[r2SCAN] orthorhombic Ni2Sc2Tl in Cmmm: calculated band gap = 0.00 eV
[HSE06] rhombohedral CdMg4S5 in R3m: calculated band gap = 3.34 eV
[HSE06] tetragonal HgSe4SnTl2 in I-42m: calculated band gap = 1.13 eV; vs experiment: band gap = 1.26 eV
[HSE06] rhombohedral CaMnO2 in R-3m: calculated band gap = 3.98 eV
[r2SCAN+U+rVV10] triclinic Fe7O18Ti5 in P1: calculated band gap = 1.19 eV
[an optimally tuned hybrid with spin-orbit coupling] defect chalcopyrite CdGa2Te4 in I-4: calculated band gap = 1.86 eV
[r2SCAN] orthorhombic CuHfSi in Pnma: calculated band gap = 0.00 eV
[HSE06] ilmenite NiTiO3 in R-3: calculated band gap = 4.23 eV
[HSE06] orthorhombic BO2SeY in Cmc21: calculated band gap = 3.24 eV; vs experiment: band gap = 3.45 eV (optical)
[DD-r2SCANH with spin-orbit coupling] trigonal Ba2H6Mg in P-3m1: calculated band gap = 4.78 eV
[HSE06] monoclinic O4PtSe in C2/c: calculated band gap = 3.31 eV
[PBE0] tetragonal BaCu2O2 in I41/amd: calculated band gap = 3.32 eV
[HSEsol] monoclinic AgGaTe3Zn in Cm: calculated band gap = 0.93 eV
[HSE06+D3] tetragonal Ga2PSb in I-42d: calculated band gap = 1.59 eV
[HSE06] Lu2(CN2)3 in R-3c: calculated band gap = 5.41 eV
[HSE06] HgZnTe2 in I-42d: calculated band gap = 1.05 eV
[HSE06] monoclinic AlCs3O3 in P21/c: calculated band gap = 3.96 eV
[r2SCAN+rVV10] KTaWO6 in Ima2: calculated band gap = 3.73 eV
[DD-r2SCANH with spin-orbit coupling] α-GaPO4 in P3121: calculated band gap = 9.16 eV; vs experiment: band gap = 7.1 eV
[DD-r2SCANH with spin-orbit coupling] Ca3GaAs3 in Pnma: calculated band gap = 1.14 eV
[r2SCAN] monoclinic MgNa2O4Si in Pc: calculated band gap = 4.59 eV
[HSE06] tetragonal AlInNa2S4 in I-4: calculated band gap = 3.79 eV
[HSE06+D3] monoclinic Ag2SSnTe3Zn in Cm: calculated band gap = 0.58 eV
[DD-r2SCANH with spin-orbit coupling] monoclinic Be2O5Sr3 in P21/c: calculated band gap = 7.09 eV
[an optimally tuned hybrid with spin-orbit coupling] cubic Cu3TaTe4 in P-43m: calculated band gap = 1.93 eV
[HSE06] trigonal SSeZr in P3m1: calculated band gap = 1.35 eV; vs experiment: SSeZr (P-3m1): band gap = 1.46 eV (single crystal, n-type, approximate)
[r2SCAN+rVV10] cubic NiSnTh in F-43m: calculated band gap = 0.42 eV
[G0W0 with spin-orbit coupling] rhombohedral HgOTl2 in R3m: calculated band gap = 1.10 eV
[HSEsol] tetragonal Al2PSb in P-4m2: calculated band gap = 1.15 eV
[DD-r2SCANH with spin-orbit coupling] Pb2SnO4 in P42/mbc: calculated band gap = 3.84 eV
[r2SCANh] orthorhombic Ba2O4Si in Pnma: calculated band gap = 6.25 eV
[r2SCAN+D4] rhombohedral Ac4ClIr2 in R-3m: calculated band gap = 0.00 eV